Compound  Space group  Case  lab value  Method  Remark  Result
cubic diamond (C)  -  -  longitudinal speed of sound = 18200 m/s (diamond, natural diamond), transverse speed of sound = 12.31 km/s (cubic, 298 K, quasi-isotropic), Debye temperature = 2230 K (compiled low-temperature limit)  DFT-LDA  -  v<sub>L</sub> (polycrystal) 18.24 km s⁻¹; S-wave velocity of the polycrystalline material 12.29 km s⁻¹; Debye temperature Θ<sub>D</sub> from the average sound velocity 2247 K
MoReS<sub>2</sub>Te<sub>2</sub>  Imm2, #44  -  -  PET-MAD-S 1.6 (machine-learned potential)  -  E<sub>form</sub> -0.58 eV per atom
alpha-quartz GeO2  P3221  -  a = 4.987, c = 5.652 Å (alpha-quartz type, 300 K, diffraction)  GGA-PBEsol  -  unit-cell edge length a 4.990 angstrom; lattice constant c 5.692 angstrom
ordered GeS<sub>0.5</sub>Se<sub>0.5</sub>  P2<sub>1</sub>/m, #11  two-dimensional structure, 2-layer slab  -  optB86b-vdW  -  electron affinity 3.67 eV
YSc<sub>2</sub>N<sub>3</sub>  P-3m1, #164  Ti<sub>Sc</sub>, 1 out of 8  -  GGA-PBE  -  density of states within about 0.4 eV of the Fermi energy 0.089 states/eV per atom
Cs<sub>2</sub>MoTlF<sub>6</sub>  Fm-3m, #225  -  -  r²SCAN  -  net magnetization 0.30 μ_B/atom
YInN<sub>2</sub>  P4/mmm, #123  (110) surface plane, 4.8 Å thick layer  -  GGA-PBE  -  work function φ 3.64 eV
fcc Ni  -  -  saturation moment per atom = 0.6 μB (bulk)  LAK  -  net magnetization 0.80 μ_B/atom
ordered In<sub>0.5</sub>Al<sub>0.5</sub>As<sub>0.5</sub>Sb<sub>0.5</sub>  R3m, #160  (11-20) surface plane, 6.5 Å thick layer  -  GGA-PBEsol  -  average nearest-neighbor distance ⟨d<sub>NN</sub>⟩ 2.574 angstrom; vertical distance between the film's topmost and bottommost nuclei 5.188 angstrom; shortest nearest-neighbor distance 2.464 angstrom
B27 TiSi  -  (100) surface plane, 6.5 Å thick layer  -  GGA-PBEsol  doubtful: it includes the strain energy of another functional's geometry  surface energy 2.51 J m-2
Sn<sub>3</sub>PbO<sub>4</sub>  I4mm, #107  -  -  PBE+D3(BJ)  -  unit-cell edge length a 5.490 angstrom; lattice constant c 9.647 angstrom; crystallographic density D<sub>x</sub> 7.167 g/cc; average nearest-neighbor distance ⟨d<sub>NN</sub>⟩ 2.249 angstrom; Sn–neighbour distance averaged over the 4 closest atoms 2.231 angstrom
low quartz (SiO<sub>2</sub>)  -  -  formation enthalpy = -910.94 kJ/mol (alpha, 298 K)  MACE-MPA-0 (machine-learned potential)  -  E<sub>form</sub> -2.97 eV per atom
D022 VAl<sub>3</sub>  I4/mmm, #139  (100) surface plane, 5.7 Å thick layer  -  r²SCAN  -  density of states within about 0.2 eV of the Fermi energy 0.556 states/eV per atom
ordered CdSe<sub>0.5</sub>Te<sub>0.5</sub>  P3m1, #156  (11-20) surface plane, 4.5 Å thick layer  -  GGA-PBE  -  surface energy 0.15 J m-2
wurtzite InAs  P63mc  (11-20) surface, 4.4 Å film  InAs (F-43m): surface energy = 0.43 J/m² (single crystal, (110) face, indentation)  PBE+D3(BJ)  doubtful: it includes the strain energy of another functional's geometry  surface energy 0.52 J m-2
GaAlNAs  R3m, #160  (11-20) surface plane, 5.3 Å thick layer  -  GGA-PBEsol  -  surface energy 0.54 J m-2